DFT results

When Cm(SO4)F (Pnma) is calculated with r2SCAN, the electric field gradient V_zz at S is 1.89 ×10²¹ V/m², the EFG asymmetry parameter η at the S site is 0.75, the S quadrupolar coupling constant C_Q (absolute value) is 3.17 MHz, the highest NQR transition frequency for S is 1.73 MHz, the electric field gradient V_zz at F is 5.17 ×10²¹ V/m² and the EFG asymmetry parameter η at the F site is 0.66.

When Mg4Pd2GaAl (P-6m2) is calculated with r2SCAN (remark: metallic, and in good metals electrons carry most of the heat), the ratio of bulk modulus to shear modulus is 1.80, the longitudinal elastic wave velocity (v_l) is 5.47 km/s, the transverse speed of sound is 3.09 km/s, the mean sound velocity v_m is 3.44 km/s, the T_D is 391 K and the amorphous limit of the lattice thermal conductivity is 0.94 W/m·K.

We ran r2SCAN+rVV10 on triclinic PuCsH2Cl8 (P-1) and found that its ΔH_f is -1.54 eV/atom.

We ran r2SCAN on tetragonal ordered Hf0.5Zr0.5Ru (P4/mmm) and found that its intensity reflection coefficient at 450 nm is 47 %, its intensity reflection coefficient at 550 nm is 50 %, its intensity reflection coefficient at 633 nm is 53 % and its intensity reflection coefficient at 650 nm is 54 %.

When orthorhombic PuMnTlSe3 (Cmcm) is calculated with HSE06, the computed E_g^dir is 2.50 eV.

When orthorhombic ZnSb2O3Cl2 (Pnma) is calculated with HSE06, the computed E_g^dir is 5.02 eV, the computed band-gap energy (incl. SOC) is 4.95 eV and the computed smallest direct gap including spin–orbit coupling (SOC) is 4.98 eV.

We ran r2SCAN on monoclinic Ga2Au6Sr (C2/m) and found that its bare plasma frequency ω_pl is 5.31 eV, its √⟨v_F²⟩ is 8.66 ×10⁵ m/s, its electrical resistivity times electron MFP is 16.1 ×10⁻¹⁶ Ω m², its minimum plasma frequency is 4.81 eV, its maximum plasma frequency is 5.94 eV and its product of resistivity and electron mean free path along the most favourable axis is 13.4 ×10⁻¹⁶ Ω m².

We ran r2SCAN+rVV10 on orthorhombic BiCuTi (Pmma) and found that its Bi 6p orbital occupancy per atom is 3.5 and its band center ε_6p − E_F of occupied Bi states is -2.73 eV.

When orthorhombic Pt2NiRb2Se4 (Fmmm) is calculated with r2SCAN+rVV10 shifted to the HSE06 gap, the n(0) is 2.61, the optical permittivity ε_opt is 6.82, the n(589 nm) is 2.88, the long-wavelength refractive-index anisotropy is 0.076, the Δn(589 nm) is 0.129 and the direct-transition absorption onset at α = 1 × 10⁴ cm⁻¹ is 1.73 eV.

When hexagonal RuTiAs (P-62m) is calculated with r2SCAN, the unscreened Drude plasma frequency ħω_p is 2.55 eV, the unscreened plasma energy (minimum over polarisation directions) is 1.79 eV, the energy of the lowest plasmon mode is 21.43 eV, the α_s (opaque sample) is 45 %, the light transmittance τ_v of a 10 nm layer is 16 % and the width of the photon-energy range with hyperbolic dispersion is 0.00 eV.

We ran r2SCAN on tetragonal Ni5ZrSc4 (P4/mmm) and found that its mean Bader charge on scandium atoms is 1.49 e, its mean Bader charge on zirconium atoms is 1.43 e and its mean Bader charge on nickel atoms is -1.48 e.

We ran r2SCAN on tetragonal Cu5Y4Ca (P4/mmm) and found that its electric field gradient V_zz at Ca is -1.16 ×10²¹ V/m², its EFG asymmetry parameter η at the Ca site is 0.00, its Ca quadrupolar coupling constant C_Q (absolute value) is 1.15 MHz and its highest NQR transition frequency for Ca is 0.246 MHz.

We ran r2SCAN+U shifted to the HSE06 gap on tetragonal SnGeVO6 (P42nm) and found that its n(0) is 2.15, its optical permittivity ε_opt is 4.62, its n(589 nm) is 2.22, its long-wavelength refractive-index anisotropy is 0.096, its Δn(589 nm) is 0.100 and its Abbe no. is 21.

When trigonal NiCm6Si2S14 (P3) is calculated with r2SCAN, the S 3p orbital occupancy per atom is 4.6 and the occupied S 3p band center relative to the valence band maximum is -2.43 eV.

When orthorhombic AuIrTi (Cmcm) is calculated with r2SCAN, the resistivity–mean free path product along the worst axis is 39.6 ×10⁻¹⁶ Ω m².

Experimentally, SmNbO4 (C2/c) has a band gap of 4.95 eV (monoclinic fergusonite, powder, UV-vis diffuse reflectance). When SmNbO4 (C2/c) is calculated with HSE06 (remark: 4f levels left out), the computed E_g^dir is 5.35 eV.

We ran r2SCAN on monoclinic ordered Sn0.5Si0.5F3 (C2/c) and found that its F 2p orbital occupancy per atom is 5.6 and its occupied F 2p band center relative to the valence band maximum is -3.71 eV.

When monoclinic MnHgNaCl6 (C2/c) is calculated with r2SCAN+U+rVV10, the Θ_CW is -1.3 K.

We ran r2SCAN on hexagonal Mg6Y2Ca (P6/mmm) and found that its resistivity–mean free path product along the worst axis is 20.3 ×10⁻¹⁶ Ω m² and its current spin polarization is 5 %.

When monoclinic SnInAu3 (P21/m) is calculated with HSE06, the computed E_g is 0.00 eV.

When rhombohedral ZnK4F6 (R-3c) is calculated with r2SCAN shifted to the HSE06 gap, the direct-transition absorption onset at α = 1 × 10⁴ cm⁻¹ is 8.31 eV, the computed absorption threshold measured from the band-gap energy is 1.01 eV, the direct-transition absorption onset at α = 10 × 10⁴ cm⁻¹ is 8.80 eV, the α_dir(589 nm) is 0.00 per μm and the limiting efficiency of a 0.5-micrometre-thick solar cell based on the direct absorption spectrum is 0.0 %.

When monoclinic Al2Ag4Sc3 (C2/m) is calculated with r2SCAN, the bare plasma frequency ω_pl is 3.92 eV, the √⟨v_F²⟩ is 4.47 ×10⁵ m/s, the electrical resistivity times electron MFP is 15.3 ×10⁻¹⁶ Ω m², the minimum plasma frequency is 3.18 eV, the maximum plasma frequency is 4.72 eV and the product of resistivity and electron mean free path along the most favourable axis is 11.1 ×10⁻¹⁶ Ω m².

We ran r2SCAN on orthorhombic PdScSi (Pnma) and found that its ε_2 at 0.5 eV excluding the intraband (Drude) term is 42, its ε_2 at 0.75 eV excluding the intraband (Drude) term is 23, its ε_2 at 1 eV excluding the intraband (Drude) term is 24, its ε_2 at 1.25 eV excluding the intraband (Drude) term is 26, its ε_2 at 1.5 eV excluding the intraband (Drude) term is 18 and its ε_2 at 2 eV excluding the intraband (Drude) term is 17.

We ran r2SCAN+rVV10 shifted to the HSE06 gap on rhombohedral CeNCl (R-3m) and found that its n(0) is 2.52, its optical permittivity ε_opt is 6.34, its n(589 nm) is 2.98, its long-wavelength refractive-index anisotropy is 0.131, its Δn(589 nm) is 0.201 and its direct-transition absorption onset at α = 1 × 10⁴ cm⁻¹ is 2.30 eV.